Simulation summary

[r2SCAN+rVV10] monoclinic TaNbSiTe4 in P21/c, no. 14: E_f = -0.51 eV atom⁻¹
[r2SCAN+rVV10] orthorhombic Ca3PdO4 in Cmce, no. 64: shear modulus = 64 GPa, modulus of elasticity in tension = 165 GPa
[r²SCAN] CrB-type YGe(010) in Cmcm, no. 63: E_surf = 1.02 J/m^2
[r2SCAN+U] monoclinic Ni(ClO3)2 in P21/c, no. 14: shear modulus = 16 GPa, modulus of elasticity in tension = 40 GPa
[r2SCAN with the gap of HSE06, with independent particles] hexagonal Ba5Sb3 in P63/mcm, no. 193: imaginary refractive index k of the film at 365 nm = 1.85, film n at 365 nm = 2.55
[r2SCAN+D4] trigonal Ga3AlTeSe3 in P3m1, no. 156: total magnetic moment per atom = 0.00 μB/atom
[r2SCAN+rVV10] trigonal CsSb(SO4)2(10-10) in P-3, no. 147: IP = 7.34 eV
[r²SCAN] orthorhombic Sr5Pd4S in Immm, no. 71: total magnetic moment per atom = 0.00 μB/atom
[r2SCAN with independent particles and HSE06's gap, at long wavelengths] rhombohedral Zn3Ge2Te5 in R3m, no. 160: independent-particle birefringence Δn in the long-wavelength limit = 0.358, zero-frequency IPA refractive index n(0) = 3.74
[r2SCAN+rVV10] rhombohedral K2Sn2O3 in R-3m: volume per atom = 20.8 Å3/atom; vs experiment: volume 21.28 Å³/atom (diffraction)
[r²SCAN] Rb2Ba4Sn7Sb2O24 in P-1: volume per atom = 16.5 Å3/atom
[r²SCAN] tetragonal Nb4CN2 in I4/mmm, no. 139: total magnetic moment per atom = 0.00 μB/atom
[a model fitted to full electron-phonon transport (PBEsol, on bands fitted to HSE06's, with spin-orbit coupling)] cubic AgSe in Pa-3, no. 205, carriers: holes: maximum p-type power factor (direction-averaged, from a model fitted to full matrix elements) = 6.3 μW/(cm K²)
[r²SCAN] Ti4Ge3SiO16 in P-42m, (111) surface: E_surf = 0.89 J/m^2
[r2SCAN+rVV10] cubic Au3TaTe4 in P-43m, no. 215, temperature: 300: c-axis phonon thermal conductivity κ_ph at T = 300 K (Boltzmann transport equation, r²SCAN meta-GGA) = 1.82 W m-1 K-1
[r²SCAN] hexagonal PdBe2 in P63/mmc, no. 194: hyperbolic bandwidth = 0.00 eV, chroma in the L*a*b* color space = 2, lightness L* = 79, a* = -1, CIELAB yellow-blue coordinate b* = -2, minimum plasma energy over polarizations = 4.23 eV
[r2SCAN+rVV10] CoAsTe in Pmn21: density ρ = 7.95 g/cm^3, energy relative to competing phases = 18 meV per atom, crystal binding energy relative to isolated atoms = 3.76 eV atom⁻¹, density of states at the Fermi level = 0.16 per eV per atom
[derived from AMSET without the carriers' screening of phonons (r2SCAN's bands fitted to HSE06's, with spin-orbit coupling), and from the phonons' Boltzmann equation (r2SCAN)] chalcopyrite CuGaTe2, temperature: 300: n-type zT_max at 600 K with κ_lat extrapolated from 300 K = 0.16
[r2SCAN+rVV10] orthorhombic ordered Ga0.2Al0.8Sb in Imm2, no. 44: r2SCAN phonon thermal conductivity in the a direction at 300 K from Boltzmann transport theory = 41.49 W m-1 K-1, b-axis κ_l at T = 300 K obtained by solving the BTE with the r²SCAN functional = 32.52 W m-1 K-1, c-axis phonon thermal conductivity κ_ph at T = 300 K (Boltzmann transport equation, r²SCAN meta-GGA) = 36.70 W m-1 K-1, mean free path above which phonons carry half of the heat at 300 K (Boltzmann transport, r²SCAN) = 735.6 nm, isotropic average of the lattice thermal conductivity tensor at 300 K without isotopic disorder (phonon Boltzmann equation, r2SCAN meta-GGA) = 37.61 W m-1 K-1, τ_4ph⁻¹/τ_tot⁻¹ for heat-carrying modes (r2SCAN-BTE, T = 300 K) = 16.6 %
[r²SCAN] Li2ZnS2 in P3m1 (remark: without LO-TO splitting): maximum zone-center phonon frequency (no LO-TO splitting) = 453 cm^-1
[HSE06+D3] zinc-blende AlSb: optical dielectric constant = 9.77, lowest zone-center optical phonon frequency = 334 cm^-1, top of the phonon spectrum at Γ with the LO–TO correction applied = 353 cm^-1; vs experiment: electronic permittivity 10.2 (cubic)
[r2SCAN+rVV10] tetragonal NaAgGa2Te4 in I-42m, no. 121: density ρ = 5.12 g/cm^3, energy relative to competing phases = 82 meV per atom, crystal binding energy relative to isolated atoms = 2.98 eV atom⁻¹
[HSE] orthorhombic BOF in Pca21, no. 29: calculated band gap = 11.19 eV
[r²SCAN] YTc2 in C2/c: density ρ = 8.54 g/cm^3, energy relative to competing phases = 33 meV per atom, crystal binding energy relative to isolated atoms = 5.69 eV atom⁻¹, density of states at the Fermi level = 0.92 per eV per atom